DFT results

Li₅BiS₄ (space group P2₁/m, no. 11) was studied in r²SCAN+rVV10, where its calculated minimum direct band gap equals 1.02 eV.
Rb₂WNF₅ (space group I4mm, no. 107) was studied in DFT-r2SCAN, where its average volume per atom equals 19.2 Å³ per atom.
Within r²SCAN+rVV10, Cs₂CuMnF₆ (space group I4/mmm, no. 139) is found to have an average volume per atom of 15.8 Å³ per atom.
Within r²SCAN+rVV10, KCuMnSe2 (space group Cccm) is found to have a magnetic moment of 0.00 μ_B/atom.
Within DFT-r2SCAN, YMnRh2 (space group Fm-3m) is found to have an E_f of -0.62 eV per atom.
When KTaO3 (Pm-3m) is measured, the band gap is 3.5 eV (powder, diffuse reflectance). cubic KTO was studied in an optimally tuned hybrid with spin-orbit coupling, where its calculated bandgap equals 3.95 eV.
CoNiSi (space group P63/mmc) was studied in DFT-r2SCAN, where its average volume per atom equals 10.6 Å³ per atom.
Mg₅Be₂B₁₂ (space group P2/m, no. 10) was studied in DFT-PBE, where its average volume per atom equals 9.3 Å³ per atom.
Fe₄Co₂B₃ (space group I4/mcm, no. 140) was studied in DFT-r2SCAN, where its max. atomic moment equals 2.44 μ_B, its μ_0M_s equals 1.75 T, its unsigned degree of spin polarisation at EF equals 66 % and its ferromagnetic stabilization energy relative to the lowest competing magnetic order equals 120 meV per magnetic atom.
Cs2CrVCl6 (space group C2/m) was studied in r²SCAN+U, where its calculated density equals 3.40 g cm⁻³ and its energy above the lowest-energy combination of other phases equals 3 meV atom⁻¹.
Sr₂NbMoO₆ (space group I4/m, no. 87) was studied in HSE06+D3, where its magnetic moment equals 0.00 μ_B/atom.
In9Pb2Bi9 (space group Pmm2) was studied in DFT-r2SCAN, where its average volume per atom equals 39.0 Å³ per atom.